{"compound": "(0001) IrCo₂Al₄ surface", "space_group": "R3̄m", "system": "thickness t = 12.9 Å", "method": "HSE", "remark": "doubtful: it includes the strain energy of another functional's geometry", "surface energy σ [J m⁻²]": 1.9}
{"compound": "ScNi₅", "space_group": "P6/mmm", "system": "aluminum incorporated on the nickel sublattice (Al_Ni) (6-fold site), doped with 6.67% aluminum", "method": "GGA-PBEsol", "remark": "doubtful", "total magnetic moment per cell [Bohr magnetons]": 1.067}
{"compound": "BaSbGaS₄", "space_group": "P2₁/m", "system": "zinc incorporated on the gallium sublattice (Zn_Ga), site fraction 1/4", "method": "GGA-PBEsol", "a [Å]": 6.789, "lattice constant b [Å]": 6.542, "c lattice constant [Å]": 8.399, "average distance from the dopant site to its 4 nearest neighbors [Å]": 2.296, "relative change in volume per atom [%]": -1.359}
{"compound": "(001) AgAsS surface", "space_group": "Pnma", "system": "thickness t = 5.9 Å", "method": "r²SCAN", "surface energy σ [J m⁻²]": 0.7}
{"compound": "CaCu₆O₈", "space_group": "Fm3̄m", "system": "nitrogen incorporated on the oxygen sublattice (N_O), site fraction 1/32", "method": "PBEsol+U", "N(E) within ~0.4 eV of E_F [states/eV per atom]": 0.440}
{"compound": "Ag4Br3I", "space_group": "I-42m", "system": "neutral Ag vacancy, 32-atom cell", "method": "HSE", "calculated largest gap near E_F [eV]": 2.563, "calculated E_gap (HOMO-LUMO) [eV]": 0.000, "lab value": "undoped AgBr0.75I0.25 (alloy, Fm-3m): band gap 2.45 eV (4.2 K, analysis of the indirect optical absorption edge)"}
{"compound": "Ti₂V₂Si₃", "space_group": "C2/m", "method": "MACE-MPA-0 (machine-learned potential)", "θ_D from elastic constants [K]": 526.2}
{"compound": "MgIr₂In", "space_group": "Fm3̄m", "system": "cadmium incorporated on the magnesium sublattice (Cd_Mg), site fraction 1/8", "method": "HSE", "N(E) within ~0.4 eV of E_F [states/eV per atom]": 0.239}
{"compound": "SrPdAuGa₂", "space_group": "Cmme", "system": "platinum incorporated on the palladium sublattice (Pt_Pd), site fraction 1/6", "method": "HSE12s", "N(E) within ~0.4 eV of E_F [states/eV per atom]": 0.417}
{"compound": "(110) CrPd₄ surface", "space_group": "I4/m", "system": "thickness t = 4.3 Å", "method": "GGA-PBEsol", "remark": "not the ground state", "work function φ [eV]": 4.9}
{"compound": "TiNi₂Al", "space_group": "P6₃/mmc", "system": "neutral titanium vacancy (V_Ti), 32-atom cell, chemical potentials of the pure elements", "method": "r²SCAN", "ΔE_f [eV]": 4.2}
{"compound": "Mg2TeCl2", "space_group": "R-3m", "system": "Sb substituting for Te, 1 in 7", "method": "SevenNet-l3i5+D3(BJ) (machine-learned potential)", "substitution energy [eV]": 1.4}
{"compound": "LaPtGe₂", "space_group": "P2₁/m", "system": "aluminum incorporated on the germanium sublattice (Al_Ge) (3-fold site), site fraction 1/16", "method": "GGA-PBEsol", "a [Å]": 4.360, "lattice constant b [Å]": 4.409, "c lattice constant [Å]": 8.887, "average distance from the dopant site to its 3 nearest neighbors [Å]": 2.473, "relative change in volume per atom [%]": 0.214}
{"compound": "(100) SrIn₂I₄ surface", "space_group": "C2/m", "system": "thickness t = 6.1 Å", "method": "LDA", "E_vac − E_CBM [eV]": 3.4}
{"compound": "Sc₄Zn₃Si", "space_group": "R3̄m", "method": "GGA-PBEsol", "N(E) within ~0.4 eV of E_F [states/eV per atom]": 0.663}
{"compound": "Ca₅CoO₆", "space_group": "C2/m", "system": "neutral hydrogen at an interstitial site (Hᵢ), 36-atom cell, chemical potentials of the pure elements", "method": "r²SCAN", "ΔE_f [eV]": 0.8}
{"compound": "SrMg₅Se₅S", "space_group": "Cm", "method": "GGA-PBEsol", "ΔH_f [eV per atom]": -1.4}
{"compound": "(112̄0) KInSbH surface", "space_group": "R3m", "system": "thickness t = 11.3 Å", "method": "r²SCAN", "E_vac − E_CBM [eV]": 2.5}
{"compound": "(112̄0) SrAuAs surface", "space_group": "P6̄m2", "system": "thickness t = 8.8 Å", "method": "HSE12s", "calculated bandgap energy [eV]": 0.3}
{"compound": "Sc₄Ir₇Ge₆", "space_group": "Im3̄m", "system": "tungsten incorporated on the scandium sublattice (W_Sc), site fraction 1/8", "method": "GGA-PBEsol", "substitution energy [eV]": 3.9}
{"compound": "IrCuAl₆", "space_group": "P4/mmm", "method": "HSE12", "N(E) within ~0.4 eV of E_F [states/eV per atom]": 0.318}
{"compound": "Y₂ZnO₄", "space_group": "C2/m", "system": "titanium incorporated on the yttrium sublattice (Ti_Y) (site 2 of 2), site fraction 1/8", "method": "HSE", "a [Å]": 13.25, "lattice constant b [Å]": 3.549, "c lattice constant [Å]": 9.610, "average distance from the dopant site to its 7 nearest neighbors [Å]": 2.279, "relative change in volume per atom [%]": -2.665}
{"compound": "Na₂MnSnBr₆", "space_group": "R3", "method": "r²SCAN+rVV10", "highest spin moment of any atom [Bohr magnetons]": 4.588}
{"compound": "MgZn3Te4", "space_group": "P3m1", "system": "(11-20) surface, 10.8 Å film", "method": "LDA", "remark": "doubtful: it includes the strain energy of another functional's geometry", "surface energy σ [J m⁻²]": 0.4}